Calculated properties

crystal & symmetry & system & theory & remark & result & measured \\
\hline
aluminum nitride & P42/mnm & -1.5% uniaxial strain along [110] & MEAM (force field) & doubtful: it relaxed to a cell whose proportions differ from the given one's by over 8% & volume 11 Å³/atom & unstrained AlN (P63mc): volume = 10.43 Å³/atom (diffraction) \\
OSc3Sn & Pm-3m & - & DFT-LDA & - & density of states within about 0.2 eV of the Fermi level 0.911 states/eV per atom; shear modulus (Hill average) 43.47 GPa; Young's modulus (Hill average) 116.2 GPa; elastic constant C11 161.5 GPa; elastic constant C12 96.32 GPa; elastic constant C44 52.69 GPa & - \\
δ-AuSn & P63/mmc & +1% uniaxial strain along [11-20] & PET-OMat-S (machine-learned potential) & - & energy relative to the unstrained cell 0.339 meV/atom; uniaxial stress, positive in tension 0.441 GPa & - \\
ZrRhPdAu & Pmmm & -0.8% uniaxial strain along [010] & PET-MAD-S 1.6 (machine-learned potential) & - & lowest optical phonon at the zone centre (negative if imaginary) 108.2 cm⁻¹ & - \\
BaGeNiSn2 & I4mm & - & WC & - & density of states within about 0.2 eV of the Fermi level 0.337 states/eV per atom & - \\
ordered In0.75Ga0.25P0.75As0.25 & Amm2 & +2% biaxial strain in the (001) plane & SevenNet-0 (machine-learned potential) & - & energy relative to the unstrained cell 5.320 meV/atom; mean in-plane stress, positive in tension 1.629 GPa & - \\
AsSSn2 & R-3m & - & HISS & - & calculated band gap 0.0 eV & - \\
ordered BeSe0.75S0.25 & Amm2 & - & HSE06 hybrid DFT & - & highest zone-centre vibration of the computed cell 589.7 cm⁻¹; energy of mixing from BeS and BeSe in the P42/mnm structure 10.88 meV/atom & - \\